First-principles data

rigid-ion Morse (force field) predicts that B8 BaO (-0.8% (11-20) biaxial strain) has an atomic volume of 20.7 Å³ per atom.

PET-OMat-S (machine-learned potential) gives HfNbCrN3 [No. 5] an atomic volume of 10.6 Å³ per atom.

HSE06 hybrid DFT predicts that LaCuAuGe2 [I-4m2] (remark: without LO-TO splitting) has a highest Γ-point phonon frequency of 245 cm⁻¹.

r2SCAN meta-GGA gives PdPbI6 [No. 166] (+1.5% (0001) biaxial strain, out-of-plane dimension fixed) (remark: doubtful: the k-mesh, or the interpolation on it, may be too coarse) a D(E) averaged from about 0.2 eV below to about 0.2 eV above EF of 0.409 states/eV per atom.

PET-OMAD-S (machine-learned potential) gives Na2Se [No. 224] a polycrystalline shear modulus in the Voigt-Reuss-Hill approximation of 10.09 GPa, a Hill Young's modulus EH of 23.52 GPa, a single-crystal elastic constant C11 of 13.98 GPa, a single-crystal elastic constant C12 of 10.61 GPa, a single-crystal elastic constant C44 of 26.12 GPa and a Voigt-Reuss-Hill Poisson ratio ν_VRH of 0.166.

r2SCAN meta-GGA predicts that MnRhGa [No. 62] (remark: not the ground state; doubtful: it includes the strain energy of another functional's geometry) has a formation enthalpy of -0.52 eV/atom.

SevenNet-0+D3(BJ) (machine-learned potential) gives HfZr2SiO8 [No. 71] an atomic volume of 11.6 Å³ per atom.

B3PW91 gives Ga2TeS [No. 187] (P3m1 ordering, 0% unlike pairs) a computed bandgap of 1.69 eV.

OFR2 gives Sc5Ag4Tl [P4/mmm] a formation enthalpy of -0.29 eV/atom.

PET-OMat-S (machine-learned potential) gives W9Cu [No. 65] a softest optical mode frequency at q = 0 (negative if unstable) of 25.37 cm⁻¹.

DFT (PBEsol) predicts that Na5NpO6 [No. 12] (+2.25% (100) biaxial strain) has an atomic volume of 13.4 Å³ per atom. When unstrained Na5NpO6 (C2/m) is measured, the volume is 13.07 Å³/atom (298 K, diffraction).

r2SCAN+D3(BJ) gives TaS2 [No. 166] (uniaxially strained by +1.2% along [11-20]) an atomic volume of 19.7 Å³ per atom. Measurements on unstrained TaS2 (Fmm2) find a volume of 35.06 Å³/atom (diffraction).

HSE06 hybrid DFT predicts that Ga3Al3P4N2 [No. 156] has a computed Eg^dir of 0.634 eV, a polycrystalline shear modulus in the Voigt-Reuss-Hill approximation of 59.06 GPa, a Hill Young's modulus EH of 149.9 GPa, a single-crystal elastic constant C11 of 186.0 GPa, a single-crystal elastic constant C12 of 68.02 GPa and a single-crystal elastic constant C13 of 56.18 GPa.

r2SCAN+D3(BJ) gives SrO4 [No. 10] (with the lattice vectors of CaO4) a ⟨dNN⟩ of 1.579 Å and a ⟨d⟩ from the Sr site to its 10 NNs of 2.445 Å.

DFT (PBEsol) predicts that Cd3Dy [I4/mmm] (+2.4% uniaxial strain along [110]) has a lattice constant a of 5.057 Å, a length of lattice vector c of 6.975 Å, a density ρ of 9.310 g/cm³, a ⟨dNN⟩ of 3.071 Å, a distance from dysprosium to the closest atom in its first coordination shell of 3.071 Å and a longest Dy bond length in the first coordination shell of 3.071 Å.

PET-MAD-S 1.6+D3(BJ) (machine-learned potential) gives LuClAt2 [R3m] (remark: without LO-TO splitting) a highest Γ-point phonon frequency of 272 cm⁻¹.

HSE06+D3 gives LiBiO2 [No. 129] a computed bandgap of 1.72 eV.

r2SCAN meta-GGA gives A15 Cr3Rh (+1% (001) biaxial strain, out-of-plane dimension fixed) a D(E) averaged from about 0.2 eV below to about 0.2 eV above EF of 1.528 states/eV per atom, an elastic strain energy of 4.925 meV atom⁻¹ and an average in-plane normal stress (+ tensile, − compressive) of 6.209 GPa.

DFT (PBEsol) predicts that CaCePd2As2 [No. 164] has a formation enthalpy of -1.08 eV/atom.

r2SCAN meta-GGA predicts that YNiAl4Ge2 [No. 166] has a D(E) averaged from about 0.2 eV below to about 0.2 eV above EF of 0.167 states/eV per atom.

AM05 predicts that Pb2SiS4 [No. 40] has a mh* (harmonic average over directions) of 0.871 mₑ.

rSCAN gives K2CN2 [No. 139] (remark: doubtful: it includes the strain energy of another functional's geometry) a formation enthalpy of -0.56 eV/atom.

DFT (PBEsol) predicts that TiLi [No. 129] has a bulk modulus B0 of 35 GPa.

r2SCAN meta-GGA gives Ni3CdAl2 [No. 123] a density ρ of 7.441 g/cm³, a ⟨dNN⟩ of 2.492 Å, a lattice constant a of 2.875 Å, a length of lattice vector c of 9.245 Å and a ⟨d⟩ from the Cd site to its 8 NNs of 2.757 Å.

r2SCAN+D3(BJ) predicts that C4H11NO2Se [No. 31] has a formation enthalpy of -0.26 eV/atom.

HSE06 hybrid DFT predicts that Mo5CrN6 [No. 12] has a D(E) averaged from about 0.4 eV below to about 0.4 eV above EF of 0.317 states/eV per atom, a spin polarization near EF of 1.28 % and a maximum local spin moment of 2.599 μ_B.

DFT-LDA predicts that Ta2NbRu3 [No. 123] (P = 5 GPa) has a D(E) averaged from about 0.2 eV below to about 0.2 eV above EF of 0.721 states/eV per atom.

rVV10 predicts that TlCrO2Cl2 [Pmm2] (spins ferromagnetic) has a formation enthalpy of -1.22 eV/atom.

PET-OMat-S (machine-learned potential) predicts that SnHg3Se4 [No. 139] has a polycrystalline shear modulus in the Voigt-Reuss-Hill approximation of 18.72 GPa, a Hill Young's modulus EH of 50.24 GPa, a single-crystal elastic constant C11 of 83.82 GPa, a single-crystal elastic constant C12 of 35.32 GPa, a single-crystal elastic constant C13 of 41.25 GPa and a single-crystal elastic constant C33 of 74.05 GPa.

HSE06 hybrid DFT predicts that Na2ScCrO4 [No. 10] has a formation enthalpy of -2.59 eV/atom.

PET-OMat-S+D3(BJ) (machine-learned potential) predicts that C4H20Cl6Ir2O6 [No. 2] (uniaxially strained by +3% along [100]) has an atomic volume of 11.2 Å³ per atom.

revTPSS predicts that MgCd3Te4 [No. 11] (remark: doubtful: it includes the strain energy of another functional's geometry) has a formation enthalpy of -0.41 eV/atom.